compound, symmetry, system, method, remark, volume [Å³ per atom], measured
W4Se5S3, Cm, -, r2SCAN+D3(BJ), -, 19.6, -
Zr6C3N, #5, -, r2SCAN, -, 15.5, -
Sb2TeO6, #64, -, PBEsol, -, 13.2, -
TaO, I-4m2, -, PBEsol, -, 12.5, TaO (Fm-3m): volume 10.81 Å³/atom (diffraction)
1T-niobium diselenide, -, under uniaxial strain of -1.2% in the [11-20] direction, rVV10, -, 22.5, unstrained NbSe2 (P-6m2): volume 22.24 Å³/atom (diffraction)
C12H12N2Te2, P-1, at 1.5 GPa, rVV10, -, 10.3, "C12H12N2Te2 (P-1) at ambient pressure: volume 11.63 Å³/atom (93 K, diffraction)"
ordered Hg0.2Zn0.8Te, #160, -, PBEsol, -, 29.2, -
chalcopyrite zinc silicon phosphide, -, -, HSE06, -, 19.1, -
rubidium technetium oxide Rb3TcO4, #121, under uniaxial strain of -1% in the [100] direction, HSE06, -, 21.6, -
titanium tungsten aluminum carbide TiWAlC, #187, under uniaxial strain of -0.5% in the [1-100] direction, PET-MAD-S 1.6 (machine-learned potential), -, 13.3, -
MgYCu4 intermetallic, #216, -, r2SCAN, -, 15.4, -
Sc2AgZn, Pmma, +0.5% biaxial strain in the (001) plane, r2SCAN, -, 19.4, -
InSbSTe2, #44, -, r2SCAN, doubtful: it relaxed to a cell whose proportions differ from the given one's by over 8%, 29.7, -
SnZn4S3Se2, Imm2, -, PBEsol, -, 22.7, -
AuCu3Sn4, C2/m, -2.4% biaxial strain in the (100) plane, PET-MAD-S 1.6 (machine-learned potential), -, 19.2, -
TiVPtS6, Cm, -1% biaxial strain in the (010) plane, rev-vdW-DF2, -, 18.1, -